DFT results

In the lab, unstrained GeO2 (P42/mnm) shows an electronic permittivity of 4.1 (in the basal plane). In the lab, unstrained GeO2 (quartz, P3121) shows a refractive index of 1.735. alpha-quartz GeO2 (space group P3121) (+4.5% shear strain between [1-100] and [11-20]) was studied in r2SCAN, where its wavenumber of the lowest-lying optical phonon at the Brillouin zone centre (negative if imaginary) equals 118.1 cm^-1, its ⟨ε∞⟩ equals 2.953 and its n_avg (long-wavelength limit, mean over directions) equals 1.718.
Ba2LaTaO6 (space group C2/m) (under 10 GPa) was studied in PET-MAD-S 1.6 (machine-learned potential) (remark: without LO-TO splitting), where its highest optical phonon frequency at Γ equals 826 cm^-1.
Within HSE06, Ti2AlCu (space group P4/mmm) is found to have a mean atomic volume of 15.1 Å³ per atom.
Within DD-r2SCANH+SOC, LiYCl4 (space group C2/m) is found to have a calculated minimum direct band gap of 7.252 eV.
Within PBEsol+DMFT, L12 TiNi3 is found to have a largest lasting magnetic moment of any d shell in the paramagnetic regime of 0.109 μB, a highest instantaneous on-site magnetic moment of the d electrons of 1.612 μB and a quasiparticle mass enhancement 1/Z of 1.192.
In3BiSb4O12 (space group P1) was studied in PBEsol, where its ⟨ε∞⟩ equals 4.685 and its n_avg (long-wavelength limit, mean over directions) equals 2.165.
Within PBEsol, Ba2IrPdO6 (space group Fm-3m) (remark: not the ground state; doubtful) is found to have a mean atomic volume of 13.4 Å³ per atom.
Within PBEsol, CaAl4As4Se (space group R3m) is found to have a formation enthalpy of -0.63 eV per atom.
In experiments on unstrained LiNbO3 (R3c), the volume is 10.61 Å³/atom (293 K, diffraction). ferroelectric LiNbO3 (space group R3c) (-0.5% biaxial strain in the (11-20) plane) was studied in r2SCAN, where its mean atomic volume equals 10.5 Å³ per atom.
In2GaTe3 (space group P-3m1) (+2% (0001) biaxial strain, out-of-plane dimension fixed) was studied in r2SCAN, where its average in-plane normal stress (+ tensile, − compressive) equals 1.780 GPa.
ordered Hf0.2Ti0.8S2 (space group C2/m) was studied in r2SCAN+rVV10, where its unit cell dimension a equals 21.32 angstrom, its cell length b equals 3.464 angstrom, its c-axis lattice parameter equals 8.324 angstrom, its mass per unit volume equals 3.834 g/cm3, its mean nearest-neighbor separation equals 2.426 angstrom and its angle β between the conventional lattice vectors a and c equals 103.3 degrees.
Within PET-MAD-S 1.6 (machine-learned potential), LaHf2Zn3In6 (space group C2/m) is found to have a Hill-averaged shear modulus GH of 38.28 GPa, a Young's modulus (Voigt–Reuss–Hill average) of 97.70 GPa, a frequency of the highest optical mode at Γ in the computed cell of 201.2 cm^-1, a mixing enthalpy with respect to P4/mmm HfZnIn2 and P4/mmm LaZnIn2 of 11.79 meV/atom, a ν_VRH of 0.276 and a polycrystalline longitudinal elastic wave velocity vl of 3.717 km s⁻¹.